DFT-r2SCAN gives monoclinic MgNa2S4Sn (P2/m) a V/N of 20 Å3/atom. DFT-r2SCAN predicts that LaHf2Zn9 (R-3m) has a V/N of 17 Å3/atom. DFT-r2SCAN gives trigonal LaMgNaSb2 (P3m1) a V/N of 31 Å3/atom. r2SCAN+U gives monoclinic F2MnO5Ta2 (C2/c) a V/N of 12 Å3/atom. DFT-HSE06 gives a-type potassium copper fluoride a V/N of 14 Å3/atom. Measurements on it find a volume of 13.48 Å³/atom (diffraction). DFT-r2SCAN gives cubic H3Ti4 (P-43m) a V/N of 11 Å3/atom. DFT-r2SCAN predicts that tetragonal AuCsO2 (I-42d) has a V/N of 27 Å3/atom. DFT-r2SCAN gives triclinic Li3NaO5W (P-1) a V/N of 10 Å3/atom. r2SCAN+D4 predicts that BOF (Pca21) has a V/N of 9 Å3/atom. r2SCAN+rVV10 gives rhombohedral ClCs3Pd (R3c) a V/N of 49 Å3/atom. r2SCAN+U predicts that KCrTi2O6 (C2/m) has a V/N of 13 Å3/atom. r2SCAN+rVV10 gives monoclinic F8PdTi (C2) a V/N of 12 Å3/atom. DFT-r2SCAN predicts that hexagonal B3Rh6Ru (P6_3mc) (spin-unpolarized) has a V/N of 12 Å3/atom. r2SCAN+U predicts that VO2 (C2/m) has a V/N of 10 Å3/atom. Experiment gives VO2 (P21/c) a volume of 9.79 Å³/atom (diffraction). DFT-HSE06 predicts that tetragonal BaO8RaW2 (I-4) has a V/N of 18 Å3/atom. DFT-HSE06 predicts that alpha-ferric oxide has a V/N of 10 Å3/atom. Measurements on it find a volume of 10.06 Å³/atom (diffraction). DFT-r2SCAN gives monoclinic Cr2F6Li (C2/c) a V/N of 11 Å3/atom. DFT-PBE gives hexagonal Os3W (P6_3/mmc) a V/N of 15 Å3/atom. r2SCAN+rVV10 gives Ta2WCTe2 (P3m1) a V/N of 19 Å3/atom. DFT-PBE predicts that tetragonal triuranium silicide has a V/N of 19 Å3/atom. In experiments on it, the volume is 19.77 Å³/atom (diffraction). DFT-r2SCAN predicts that Cs2Mn3S4 (C222) has a V/N of 26 Å3/atom. As measured, Cs2Mn3S4 (Ibam) has a volume of 26.86 Å³/atom (diffraction). DFT-r2SCAN predicts that hexagonal Li2Pt (P6_3/mmc) has a V/N of 13 Å3/atom. In experiments on Li2Pt (P6/mmm), the volume is 13.52 Å³/atom (diffraction). r2SCAN+rVV10 gives BeSiTe3 (Pcca) a V/N of 30 Å3/atom. DFT-r2SCAN predicts that orthorhombic As2Na2Ni (Cmcm) has a V/N of 21 Å3/atom.